{"compound": "Sr4Sn3Si", "space_group": "Pmm2", "system": "+3% uniaxial strain along [001]", "method": "LDA", "N(E) within ~0.2 eV of EF [states/eV per atom]": 0.444, "strain energy Es [meV atom⁻¹]": 5.381, "uniaxial normal stress (compression negative) [GPa]": 1.825}
{"compound": "C4Cl3CoO4Ge", "space_group": "R3", "system": "at 1.5 GPa", "method": "optB88-vdW", "average electron effective mass [m_e]": 2.41}
{"compound": "Pu₂Au₂In", "space_group": "P4/mbm, No. 127", "method": "PBEsol", "remark": "not the ground state", "N(E) within ~0.2 eV of EF [states/eV per atom]": 3.687, "spin polarization near EF [%]": 85.74, "GH [GPa]": 28.49, "Young's modulus E in the Hill approximation [GPa]": 76.75, "elastic stiffness coefficient c11 [GPa]": 109.6, "elastic stiffness coefficient c12 [GPa]": 61.39}
{"compound": "PdB", "space_group": "I41/amd", "system": "on the lattice of CoB", "method": "MACE-MPA-0 (machine-learned potential)", "bulk modulus B0 [GPa]": 656}
{"compound": "FeCu7", "space_group": "Fm-3m", "method": "HISS", "remark": "not the ground state", "N(E) within ~0.2 eV of EF [states/eV per atom]": 0.637, "spin polarization near EF [%]": -62.62, "largest atomic spin magnetic moment [μB]": 3.437}
{"compound": "Sc2Se2Te", "space_group": "Immm", "system": "+1% biaxial strain in the (001) plane, other dimensions held", "method": "r2SCAN0", "computed minimum direct band gap [eV]": 3.048}
{"compound": "C₄H₁₂Br₄FeN", "space_group": "F4̄3m, No. 216", "method": "HSE06+D3", "computed bandgap [eV]": 3.20}
{"compound": "Zr₄CoSi₄", "space_group": "C2/m, No. 12", "method": "vdW-DF2", "computed bandgap [eV]": 0.00}
{"compound": "Sr4Zr3O10", "space_group": "I4/mmm", "method": "DD-r2SCANH", "computed bandgap [eV]": 5.69}
{"compound": "BiO2", "space_group": "C2/c", "system": "+1.5% biaxial strain in the (100) plane", "method": "HSE06", "unit cell dimension a [Å]": 12.36, "lattice constant b [Å]": 5.196, "c-axis length [Å]": 5.777, "calculated density [g/cc]": 8.855, "average nearest-neighbor distance ⟨dNN⟩ [Å]": 2.102, "shortest Bi nearest-neighbour distance [Å]": 2.086, "experimental value": "BiO2 (C2/c): a = 12.367, b = 5.118, c = 5.567 Å (powder diffraction, on the paper's own axes)"}
{"compound": "OsP₆O₁₂", "space_group": "R3̄, No. 148", "method": "HSE06+D3(BJ)", "magnetic moment per atom [μB per atom]": 0.11}
{"compound": "LiB₃S₅", "space_group": "P1, No. 1", "method": "r2SCAN", "computed bandgap [eV]": 2.70}
{"compound": "Na4CdAs2", "space_group": "R-3m", "system": "-1.2% biaxial strain in the (0001) plane", "method": "r2SCAN", "average electron effective mass [m_e]": 0.18}
{"compound": "CoAg₃Cu₄", "space_group": "P2/m, No. 10", "method": "LDA", "magnetic moment per atom [μB per atom]": 0.18}
{"compound": "Pt₃Au₂Ga₂", "space_group": "R3̄m, No. 166", "method": "r2SCAN", "elastic Debye temperature θD [K]": 167.4}
{"compound": "HgMnTe₂", "space_group": "P3m1, No. 156", "method": "PET-OMat-S (machine-learned potential)", "remark": "not the ground state", "ΔEf [eV/atom]": -0.13}
{"compound": "ordered HfTaTe₀.₂₅Se₀.₇₅", "space_group": "I4mm, No. 107", "method": "r2SCAN+D3(BJ)", "ΔEf [eV/atom]": -0.78}
{"compound": "SrMn₇O₁₂", "space_group": "Im3̄, No. 204", "method": "PBEsol", "remark": "doubtful: two programs disagree under PBEsol", "spin polarization near EF [%]": 8.09}
{"compound": "MoPtSe₂Te₂", "space_group": "P3̄m1, No. 164", "method": "RPA@r2SCAN", "ΔEf [eV/atom]": -0.26}
{"compound": "CaPdCu", "space_group": "Imma, No. 74", "method": "HISS", "computed bandgap [eV]": 0.00}
{"compound": "TaWCo₃", "space_group": "Cc, No. 9", "method": "r2SCAN", "atomic volume [Å³/atom]": 12.7}
{"compound": "Ir₂RhCu₂₁", "space_group": "P2/m, No. 10", "method": "PET-OMat-S (machine-learned potential)", "remark": "without LO-TO splitting", "highest Γ-point phonon frequency [cm^-1]": 247}
{"compound": "elpasolite Cs₂NaYBr₆", "system": "+0.8% isotropic strain within the (001) plane", "method": "BLYP", "strain energy Es [meV atom⁻¹]": 0.537, "direction-averaged in-plane stress σip (positive for tension) [GPa]": 0.263}
{"compound": "Sb₂SO₆", "space_group": "Ccce, No. 68", "method": "LDA", "computed minimum direct band gap [eV]": 1.638}
{"compound": "chalcopyrite-type ZnSiP₂", "method": "PBEsol", "atomic volume [Å³/atom]": 18.7}
{"compound": "Co₄Pd₃", "space_group": "I4/mmm, No. 139", "method": "EAM (force field)", "wavenumber of the lowest-lying optical phonon at the Brillouin zone centre (negative if imaginary) [cm^-1]": 73.39}
{"compound": "Cs₂FeSe₂O₆", "space_group": "R3̄m, No. 166", "method": "PBEsol", "GH [GPa]": 20.23, "Young's modulus E in the Hill approximation [GPa]": 53.13, "elastic stiffness coefficient c11 [GPa]": 108.1, "elastic stiffness coefficient c12 [GPa]": 50.95, "elastic stiffness coefficient c13 [GPa]": 26.33, "elastic stiffness coefficient c33 [GPa]": 48.96}
{"compound": "PbMgSe2", "space_group": "P4/mmm", "method": "M06-SX", "remark": "doubtful: so small a gap may close between the k-points", "computed bandgap [eV]": 0.09}
{"compound": "HfZrAl", "space_group": "P63/mmc", "method": "vdW-DF", "ΔEf [eV/atom]": -0.32}
{"compound": "chalcopyrite CuGaTe₂", "space_group": "I4̄2d, No. 122", "system": "uniaxial strain ε = +1% along [110]", "method": "r2SCAN", "computed minimum direct band gap [eV]": 0.693, "experimental value": "unstrained CuGaTe2 (chalcopyrite, I-42d): band gap = 1.24 eV (direct)"}
{"compound": "WHfS₂Te₂", "space_group": "P3̄m1, No. 164", "system": "at 4.5 GPa", "method": "HSE06+D3(BJ)", "computed bandgap [eV]": 0.00}
{"compound": "Pd₆CoAl₂", "space_group": "Fmmm, No. 69", "method": "r2SCAN+rVV10", "remark": "not the ground state", "magnetic moment per atom [μB per atom]": 0.25}